Task: estimate the PW91 result for BiTe in Fm-3m, No. 225.
Answer: calculated band gap 0.00 eV

When Mg0.5Zn0.5O (alloy) is measured, the band gap is 4.5 eV (film, metastable solid solution).
Task: estimate the PBE0@PBE result for MgZnO2 in P3m1.
Answer: calculated band gap 4.08 eV

Q: What does GGA-PBE give for ZrHf3Si4 in Pm, No. 6 (-1.2% isotropic strain within the (001) plane)?
A: The calculated band gap is 0.00 eV.

Experimentally, WMoS4 (alloy, P63/mmc) has a band gap of 1.4 eV (photoluminescence at ambient conditions).
Task: estimate the HSE06@PBE result for WMoS4 in P-6m2, No. 187.
Answer: calculated band gap 1.43 eV

Q: What does r2SCAN meta-GGA give for Li2GaAlGe2 in P-4m2, No. 115?
A: The calculated band gap is 0.26 eV.

Measurements on SiO2 (phase not stated) find a band gap of 9.0 eV (indirect).
Task: estimate the PBEsol+D3 result for beta-quartz SiO2.
Answer: calculated band gap 5.49 eV

Q: What does HSE06@PBE give for SrZrO3 in Imma, No. 74 (-0.8% isotropic strain within the (001) plane)?
A: The calculated band gap is 5.44 eV.

Experimentally, BN (P63/mmc) has a band gap of 5.97 eV (hexagonal, bulk).
Q: What does rVV10 give for BN in P63/mmc?
A: The calculated band gap is 3.58 eV.